First-principles data

Y4IrGa12 (Im-3m) by r2SCAN => atomic volume 18.4 Å³/atom
Na2Fe3O6 (P-1) by r2SCAN => atomic volume 11.5 Å³/atom
PdRhTe (Pnma) by r2SCAN => atomic volume 18.2 Å³/atom
Mn2F5 (C2/m) by r2SCAN+U => atomic volume 13.3 Å³/atom
RbNaTe (Pbca) by r2SCAN => atomic volume 36.2 Å³/atom
LiFeCr2O8 (P-4) by r2SCAN+U => atomic volume 19.9 Å³/atom
chalcopyrite cadmium germanium phosphide by r2SCAN => atomic volume 22.4 Å³/atom [observed: volume = 22.15 Å³/atom (diffraction)]
ZnThN2 (Pna21) by r2SCAN => atomic volume 15.7 Å³/atom
sodium manganese dioxide (R-3) by r2SCAN+U => atomic volume 10.9 Å³/atom [observed: NaMnO2 (C2/m): volume = 10.70 Å³/atom (diffraction)]
thallium aluminum molybdate (P-3m1) by r2SCAN => atomic volume 16.5 Å³/atom
HfNbB2 (P4/mmm) by r2SCAN => atomic volume 13.0 Å³/atom
RbZn2(BO3)Cl2 (R32) by r2SCAN+rVV10 => atomic volume 21.2 Å³/atom